At the vdW-DF level, Sn3HfO8 [C2] (remark: doubtful: it relaxed to a cell whose proportions differ from the given one's by over 8%) shows a mean atomic volume of 22.1 Å^3/atom. According to MS2, bcc Sn [Im-3m] has a mean atomic volume of 25.7 Å^3/atom. In the lab, Sn (I41/amd) shows a volume of 27.05 Å³/atom (diffraction). According to DFT (PBEsol), Y3Sb2P [Immm] has a mean atomic volume of 26.3 Å^3/atom. At the DFT (PBEsol) level, VGaC2 [P63mc] shows a mean atomic volume of 12.0 Å^3/atom. At the DFT (LDA) level, Ga3InSb4 [P-43m] shows a mean atomic volume of 29.0 Å^3/atom. At the DFT (PBEsol) level, GaInAs2 [Pmn21] shows a mean atomic volume of 25.4 Å^3/atom. At the DFT (r2SCAN) level, SnGeCSi5 [Cm] shows a mean atomic volume of 19.1 Å^3/atom. At the MACE-MPA-0 (machine-learned potential) level, TiZrSr2O6 [P4/mmm] shows a mean atomic volume of 13.5 Å^3/atom. According to PET-OMat-S (machine-learned potential), ScZr2N3 [Immm] has a mean atomic volume of 11.9 Å^3/atom. According to DFT (r2SCAN), beta-Sn3N4 has a mean atomic volume of 16.7 Å^3/atom. According to DFT (PBEsol), CuPt-ordered Ga2PAs has a mean atomic volume of 21.3 Å^3/atom. According to DFT (PBE), Bi2Mg2Ca [P-3m1] has a mean atomic volume of 31.0 Å^3/atom. Experimentally, Bi2Mg2Ca (P-3m1) has a volume of 29.57 Å³/atom (173 K, diffraction).